According to PBEsol+DMFT, orthorhombic Ca1 Cd1 Cu4 O6 (Pmm2, #25) has a maximum dynamically screened moment of a d shell in the paramagnetic state of 0.832 μ_B and a largest instantaneous d-electron local moment of 0.935 μ_B. At the DFT (r2SCAN) level, MgSiO3 (R3c) shows a minimum optical phonon frequency ω$_{min}$ at the Γ point (imaginary modes negative) of 282.7 1/cm, an average κ$_{L}$ at 300 K of 20.30 W m-1 K-1, a lattice thermal conductivity perpendicular to the c axis at 300 K of 20.46 W m-1 K-1, a lattice thermal conductivity parallel to c (300 K) of 19.98 W m-1 K-1 and a direction-averaged lattice contribution to the thermal conductivity at 300 K with every element isotopically pure of 20.62 W m-1 K-1. In the lab, MgSiO3 (enstatite, Pbca) shows a thermal conductivity of 4.34 W/(m K) (293 K), a thermal conductivity of 4.5 W/(m K) (298 K, average of literature measurements, mostly 20-35 C) and a thermal conductivity of 4.47 W/(m K) (293 K). At the DFT (r2SCAN) level, ScAgCuGa (F-43m) shows a cell volume per atom of 16.1 Å³ per atom. According to r2SCAN+rVV10, Ca2LaNi (P4mm) has an E$_{form}$ of -0.03 eV per atom. At the DFT (r2SCAN) level, TaAl (Cmmm) shows a near-Fermi-level density of states (DOS, window half-width ≈ 0.2 eV) of 0.363 states/eV per atom, an average electron speed at the Fermi level of 6.203 10⁵ m/s, an isotropic shear modulus μ (Hill approximation) of 55.81 GPa, an E$_{Hill}$ of 150.7 GPa, a polycrystalline Poisson's ratio ν (Hill average) of 0.350 and a polycrystalline longitudinal sound velocity of 4.817 km/s. According to MS-PBEl, tetragonal ordered Sc$_{0.2}$In$_{0.8}$N (I-4m2, #119) (remark: doubtful: the gap is so narrow that the bands may be inverted) has an electron effective mass m* of 0.07 m_e. At the SCAN+rVV10 level, tetragonal As1 Ga1 (P4$_{2}$/mnm, #136) ((001) biaxial strain, ε = +3.6%) shows a cell volume per atom of 25.1 Å³ per atom. In experiments on unstrained As1 Ga1 (F-43m), the volume is 22.59 Å³/atom (diffraction). At the DFT (PBEsol) level, trigonal As6 C6 Fe1 Mn2 (P-31m, #162) (remark: without LO-TO splitting) shows a highest Γ-point phonon frequency of 1082 1/cm.